Simulation summary

DFT (r2SCAN) run on NaGeI3 in R3m, no. 160 finished: density ρ = 3.477 g/cc, mean nearest-neighbour distance = 2.827 Å, unit-cell parameter a = 8.337 Å, unit-cell edge length c = 11.34 Å, average distance from the Na site to its 3 nearest neighbors = 3.151 Å
PET-OMAD-S+D3(BJ) (machine-learned potential) run on PbSnP2 in P3m1 finished: atomic volume = 28.4 Å³/atom
optB88-vdW run on zinc germanium nitride in R-3m, no. 166 finished: Debye temperature derived from elastic moduli = 634.6 K
DFT (r2SCAN) run on Ga6SbBi5 in Pmm2, no. 25, +0.8% uniaxial deformation along [100] finished: atomic volume = 31.6 Å³/atom
DFT (r2SCAN) run on Sb2GaAs3 in P3m1 finished: average DOS within approximately ±0.2 eV of the Fermi level = 0.198 states/eV per atom
DFT-PBEsol run on rock-salt titanium nitride, (001) biaxial strain, ε = -0.75% (remark: without LO-TO splitting) finished: highest Γ-point phonon frequency = 559 cm-1
DFT-PBEsol run on rutile titanium dioxide in P4_2/mnm, no. 136, (001) biaxial strain, ε = -1.5% finished: atomic volume = 10.2 Å³/atom [experiment: unstrained TiO2 (P42/mnm): volume = 10.41 Å³/atom (diffraction)]
DFT-PBEsol run on Mn2Pt3Ni3 in Pmmm finished: atomic volume = 12.7 Å³/atom
MACE-MPA-0 (machine-learned potential) run on PbZn3S4 in P3m1 finished: atomic volume = 23.2 Å³/atom
PET-OMat-S (machine-learned potential) run on HfZr2N3 in P21/m, +0.5% uniaxial strain along [100] finished: atomic volume = 12.0 Å³/atom
DFT-PBEsol run on Pd6TaSc in P4/mmm, no. 123, +3% uniaxial deformation along [001] finished: atomic volume = 15.3 Å³/atom
DFT-PBEsol run on In2PAs in R3m, no. 160, +1% uniaxial deformation along [11-20] finished: unit-cell edge length c = 41.40 Å, density ρ = 5.176 g/cc, mean nearest-neighbour distance = 2.577 Å, min. In–1NN distance = 2.549 Å, longest In bond length in the first coordination shell = 2.635 Å, mean lateral strain ε_lat = -0.287 %
DFT-PBE run on face-centered cubic Pm finished: atomic volume = 34.1 Å³/atom
SevenNet-l3i5 (machine-learned potential) run on TiTaBa2O6 in Fm-3m, no. 225 finished: Voigt–Reuss–Hill shear modulus = 79.19 GPa, VRH-averaged elastic modulus E = 200.7 GPa, single-crystal elastic constant C11 = 243.3 GPa, single-crystal elastic constant C12 = 93.66 GPa, single-crystal elastic constant C44 = 82.25 GPa, Poisson's ratio (Hill) = 0.267
DFT-PBEsol run on Au10SrBa in P6/mmm, no. 191, +0.8% uniaxial deformation along [0001] finished: average DOS within approximately ±0.4 eV of the Fermi level = 0.361 states/eV per atom
MACE-MPA-0 (machine-learned potential) run on Al4P3N in Amm2, no. 38 finished: Voigt–Reuss–Hill shear modulus = 44.26 GPa, VRH-averaged elastic modulus E = 115.4 GPa, Poisson's ratio (Hill) = 0.304, Vickers hardness (empirical model) = 6.683 GPa, longitudinal sound speed in the polycrystalline material = 7.916 km s⁻¹, transverse sound velocity v_t of the polycrystalline aggregate = 4.202 km s⁻¹
DFT (r2SCAN) run on Ga6N3P2As in P3m1, no. 156, (0001) biaxial strain, ε = +1.2% finished: (0001) out-of-plane strain = -0.559 %
r2SCAN+rVV10 run on Pt4SSeTe6 in P3m1 (remark: doubtful) finished: average DOS within approximately ±0.4 eV of the Fermi level = 0.458 states/eV per atom
GFN1-xTB (tight binding) run on Ti3ZrS8 in Cmmm, no. 65 (remark: doubtful: it relaxed to a cell whose proportions differ from the given one's by over 8%) finished: electron effective mass = 3.73 m_0
PET-OMAD-S (machine-learned potential) run on SC16 gallium arsenide finished: Voigt–Reuss–Hill shear modulus = 37.99 GPa, VRH-averaged elastic modulus E = 94.11 GPa, single-crystal elastic constant C11 = 108.1 GPa, single-crystal elastic constant C12 = 35.98 GPa, single-crystal elastic constant C44 = 39.35 GPa, Poisson's ratio (Hill) = 0.239 [experiment: GaAs (F-43m): shear modulus = 46.6 GPa, Young's modulus = 119 GPa (single crystal), Poisson's ratio = 0.24]
DFT-PBEsol run on chalcopyrite lithium thioindate finished: orientationally averaged effective hole mass (harmonic average) = 0.575 m_0, Voigt–Reuss–Hill shear modulus = 15.72 GPa, VRH-averaged elastic modulus E = 41.52 GPa, single-crystal elastic constant C11 = 47.89 GPa, single-crystal elastic constant C12 = 30.06 GPa
DFT-PBE run on Tl4V2O7 in P-3m1, -1% uniaxial strain along [1-100] (remark: doubtful) finished: electron effective mass = 1.32 m_0
PBE+D3(BJ) run on ReV2WS8 in P-6m2, no. 187 finished: average DOS within approximately ±0.4 eV of the Fermi level = 0.500 states/eV per atom, electron spin polarization in an energy window around E_F = -6.09 %, largest on-site spin moment = 0.474 Bohr magnetons
GW (G₀W₀@PBE) run on GeSiO4 in Cmmm, +1.6% biaxial strain in the (001) plane finished: calculated minimum direct energy gap = 4.835 eV
DFT (LDA) run on alpha-titanium, +2.25% uniaxial deformation along [0001] finished: atomic volume = 16.3 Å³/atom [experiment: unstrained Ti (P63/mmc): volume = 17.66 Å³/atom (diffraction)]
DFT-PBEsol run on GaInNAs in Pm, no. 6, (001) biaxial strain, ε = +1% finished: average DOS within approximately ±0.4 eV of the Fermi level = 0.110 states/eV per atom
PET-MAD-S 1.6 (machine-learned potential) run on tausonite (strontium titanate), under an applied pressure of 12 GPa (remark: without LO-TO splitting) finished: highest Γ-point phonon frequency = 592 cm-1 [experiment: SrTiO3 (cubic perovskite, Pm-3m) at ambient pressure: highest zone-centre phonon = 544 cm⁻¹ (single crystal, 300 K, infrared ellipsometry)]
DFT-PBEsol run on YGaN2 in Pmc21 finished: orientationally averaged effective hole mass (harmonic average) = 1.027 m_0
DFT-PBEsol run on Co3Ti3GeSi2 in P-62m, no. 189, under an applied pressure of 12 GPa finished: average DOS within approximately ±0.2 eV of the Fermi level = 0.705 states/eV per atom
DFT-PBE run on spinel CdIn2O4 in Fd-3m finished: lowest Γ-point phonon frequency excluding acoustic modes (imaginary reported as negative) = 83.04 cm-1, double refraction (n_e − n_o) = 0.000
DFT-PBEsol run on rhombohedral KNbO3 in R3m (remark: doubtful) finished: orientationally averaged effective hole mass (harmonic average) = 1.587 m_0
DFT (r2SCAN) run on FeCaGeO4 in Pnma, no. 62 finished: largest on-site spin moment = 3.650 Bohr magnetons